DFT results

* Rb2Pb2AsP (R3m, no. 160): r2SCAN+rVV10 theoretical energy band gap 0.57 eV
* Ge4SO7 (R3, no. 146): DFT (PBEsol) formation energy -1.22 eV per atom
* PdNi2Si6 (I4/mmm, no. 139): WC theoretical energy band gap 0.00 eV
* PdAuAl2 (P-3m1, no. 164): DFT (r2SCAN) electronic DOS in a window of about ±0.2 eV centered on the Fermi energy 0.441 states/eV per atom, average Fermi velocity 8.412 10⁵ m/s
* HfSSe, sheet, using the TaSSe cell parameters: DFT (PBEsol) electron affinity (EA) 5.65 eV
* Pr2Fe2O3Se2 (I4/mmm, no. 139), (001) in-plane biaxial strain of -1.5%: PBEsol+DMFT largest persistent d-electron local moment in the paramagnet 3.724 μ_B, largest instantaneous d-shell moment m_inst 3.765 μ_B
* PbCu3O4 (Pc, no. 7): SevenNet-0 (machine-learned potential) (remark: doubtful: it relaxed to a cell whose proportions differ from the given one's by over 8%) mean atomic volume 13.4 Å3/atom
* MgHg4S2Se3 (Imm2, no. 44): DFT (PBEsol) formation energy -0.38 eV per atom
* AlVO4 (Cmcm, no. 63): hybrid DFT (HSE06) theoretical energy band gap 4.71 eV
* Fe14CoCd (Cmmm, no. 65), (001) in-plane biaxial strain of +2.4%: PET-OMat-S (machine-learned potential) strain energy 11.40 meV per atom, mean in-plane stress σ∥ (positive = tensile) 6.034 GPa
* MgCu2SiS4 (I-42m, no. 121): hybrid DFT (HSE06) mean atomic volume 18.9 Å3/atom [experimental value: MgCu2SiS4 (Pmn21): volume = 18.83 Å³/atom (293 K, diffraction)]
* Sr3CaAu6Ag2 (F222), at 2 GPa: DFT (r2SCAN) mean atomic volume 24.0 Å3/atom
* Li2Ba7Pb2P12O40 (P-1, no. 2): evGW0@r2SCAN theoretical minimum direct band gap 7.209 eV
* CsRbIrCl4Br2 (I-4m2, no. 119), (001) in-plane biaxial strain of +1.2%: AM05 spin polarization near the Fermi level -62.82 %, max. atomic spin moment ms 0.572 μ_B
* Ca2LaYIn4Si4 (C2/m, no. 12): hybrid DFT (HSE06) theoretical energy band gap 0.00 eV
* Cu4Cd2SiGeS8 (Amm2, no. 38): DFT (LDA) conduction-band effective mass 0.15 m₀
* Ba2IrPdO6 (Fm-3m, no. 225): DFT (r2SCAN) mean atomic volume 13.6 Å3/atom
* Ta2Ir3Co3 (Pm, no. 6): MVS theoretical energy band gap 0.00 eV
* Cd4Mg3S2Se5 (R3m, no. 160), (11-20) in-plane biaxial strain of +1.2%: DFT (r2SCAN) theoretical energy band gap 0.45 eV
* ScRhPtSn (I-4m2, no. 119): DFT (PBEsol) formation energy -0.91 eV per atom
* CaAu2GeS2Se2 (C2, no. 5), +2.4% (100) biaxial strain, out-of-plane dimension fixed: HSE06+D3 average nearest-neighbor distance 2.385 Å, minimum first-shell distance around Au 2.326 Å, distance from Au to its farthest first-shell neighbor 2.442 Å
* Hf2Nb3MoN6 (Amm2, no. 38): SevenNet-0 (machine-learned potential) formation energy -1.13 eV per atom
* Y3SnC (Pm-3m): WC electronic DOS in a window of about ±0.2 eV centered on the Fermi energy 0.447 states/eV per atom
* SnSbAs2 (R3m): rVV10 electronic DOS in a window of about ±0.2 eV centered on the Fermi energy 0.541 states/eV per atom, average Fermi velocity 5.927 10⁵ m/s, C11 72.62 GPa, C12 32.23 GPa, C13 18.70 GPa, C33 35.95 GPa
* CoSc2O (R-3m, no. 166): DFT (r2SCAN) electronic DOS in a window of about ±0.2 eV centered on the Fermi energy 0.704 states/eV per atom, average Fermi velocity 2.940 10⁵ m/s
* HfTa3Cr4 (P4/mmm, no. 123): PET-OMat-S (machine-learned potential) wavenumber of the lowest-lying optical phonon at the Brillouin zone centre (negative if imaginary) 86.70 cm^-1
* TiCo2Ga (Fm-3m, no. 225): hybrid DFT (HSE06) (remark: doubtful) net magnetization 0.28 μ_B/atom [experimental value: saturation moment per atom = 0.2 μB (L2_1)]
* SrCu3V4O12 (C2/m, no. 12): DFT (r2SCAN) max. atomic spin moment ms 0.970 μ_B
* Ta3ReS8 (P-6m2, no. 187): MACE-MPA-0 (machine-learned potential) (remark: doubtful: it includes the strain energy of another functional's geometry) formation energy -0.86 eV per atom
* NiCu5Sn2 (Pmm2, no. 25), using the AgCu5Sn2 cell parameters: DFT (r2SCAN) average nearest-neighbor distance 2.643 Å, average Ni-site bond length (12 nearest neighbors) 2.749 Å
* Ba2CoCuN (P4/mmm, no. 123): hybrid DFT (HSE06) theoretical energy band gap 0.00 eV
* Co3Ni (I4/mmm, no. 139): DFT (LDA) electronic DOS in a window of about ±0.2 eV centered on the Fermi energy 1.079 states/eV per atom, spin polarization near the Fermi level -66.06 %, max. atomic spin moment ms 1.598 μ_B